Simulation summary

Crystal; Symmetry; Case; Method; Remark; Result; experiment
Zr₃Pt₃ZnGa₂; Amm2; -; r2SCAN; -; "density 11.20 g/cc; mean nearest-neighbour (NN) spacing 2.684 Å; unit-cell parameter a 3.556 Å; lattice parameter b 12.39 Å; lattice parameter c 7.162 Å; average distance d_avg from Ga to the 4 nearest atoms 2.621 Å"; -
BaCaZn (100) surface; P4/nmm; 9.6 Å film; PBEsol; -; γ_surf 0.64 J m-2; -
SrNiO₃ (001) surface; Pnma; 10.7 Å film; HSE06; doubtful; computed minimum direct band gap 0.794 eV; -
LaRhSiN; P4/nmm; neutral point defect La_Rh, 32-atom cell; r²SCAN+D3(BJ)-ATM; -; DOS within ~0.4 eV of EF 0.329 states/eV per atom; -
SrCaCu2F8; I-4; Cr substituting for Cu (site 2 of 2), 1 in 8; HSE06; -; "computed energy gap between occupied and unoccupied states 1.398 eV; total magnetization of the cell 9 μB; highest spin magnetic moment among all atomic sites 2.590 μB"; -
IrSbAs (001) surface; P2₁/c; 14.7 Å film; r2SCAN; -; γ_surf 1.26 J m-2; -
WMo₃S₇Se; Cm; neutral point defect Se_S (site 7 of 7), 24-atom cell, from the pure elements; PET-OMat-S+D3(BJ) (machine-learned potential); -; defect formation energy 0.54 eV; -
Sc3TiIr4; P4/mmm; (110) surface, 10.9 Å film; r2SCAN; -; work function 4.21 eV; -
HfSn₃O₈; Cm; point defect Sb_Sn (site 1 of 3), 1 in 9; PBEsol; -; substitution energy E_sub 1.59 eV; -
monoclinic LaNbO₄; -; point defect Se_Nb, 1 in 4; DD-r²SCANH; -; "computed max. energy gap near EF 3.193 eV; computed energy gap between occupied and unoccupied states 3.193 eV; total magnetization of the cell 1 μB; highest spin magnetic moment among all atomic sites 0.294 μB"; undoped LaNbO4 (monoclinic fergusonite, C2/c): band gap 4.35 eV (powder, UV-vis diffuse reflectance)
NbW₃S₃Se₅; Pm; neutral point defect Nbᵢ, 24-atom cell, from the pure elements; MS-PBEl; doubtful: it includes the strain energy of another functional's geometry; defect formation energy 1.34 eV; -
Nb₄AsP₃; Pm; neutral point defect V_P (site 1 of 6), 32-atom cell, from the pure elements; HSE06; doubtful: it includes the strain energy of another functional's geometry; defect formation energy 4.67 eV; -
MnNi₅; P-62m; -; HSE06; -; "DOS within ~0.2 eV of EF 0.339 states/eV per atom; spin polarisation in the vicinity of the Fermi level -37.70 %; highest spin magnetic moment among all atomic sites 3.962 μB"; -
Sc₂V₂As₃PO₁₆; Cm; -; HSE06; -; computed band gap 3.32 eV; -
Mg₂Ga; P31m; neutral point defect Mg_Ga (site 2 of 2), 54-atom cell; r2SCAN; doubtful: the cells may differ in a second way, such as a distortion that only some of them made, so their differences needn't come from the stated change; maximum change in position of a host atom 0.259 Å; -
TaPt₂; Immm; neutral point defect V_Ta, 27-atom cell, Ta-rich; HSE06; doubtful: it includes the strain energy of another functional's geometry; defect formation energy 3.86 eV; -
BaAu₃Ge (100) surface; I4mm; 7.1 Å film; HSE06; -; work function 3.48 eV; -
La₂AsTe; R3m; -; HISS; -; DOS within ~0.4 eV of EF 0.447 states/eV per atom; -
BiSeBr; P3m1; 2D sheet, 4 layers; HLE17; -; harmonic average of the effective mass of holes over crystal directions 1.579 m_e; -
TaW5; C2/m; -; PET-MAD-S 1.6 (machine-learned potential); without LO-TO splitting; maximum zone-center phonon frequency (no LO-TO splitting) 199 cm⁻¹; -
RbO₄Br (100) surface; Pnma; 14.1 Å film; HSE06; -; computed minimum direct band gap 5.732 eV; -
antifluorite Mg₂C; -; point defect Nb_Mg, 1 in 32; HSE06; doubtful: the moment doesn't fit the electron count, so bands are partly filled on this k-mesh; "computed max. energy gap near EF 1.212 eV; computed energy gap between occupied and unoccupied states 0.000 eV; total magnetization of the cell 2 μB; highest spin magnetic moment among all atomic sites 1.166 μB"; -
In2Ga2ZnCuO8; Pm; -; HSE12; -; magnetic moment 0.07 μB per atom; -
Pt₂SbSe₃; P-3; -; r2SCAN; -; "unit-cell parameter a 7.684 Å; lattice parameter c 5.045 Å"; -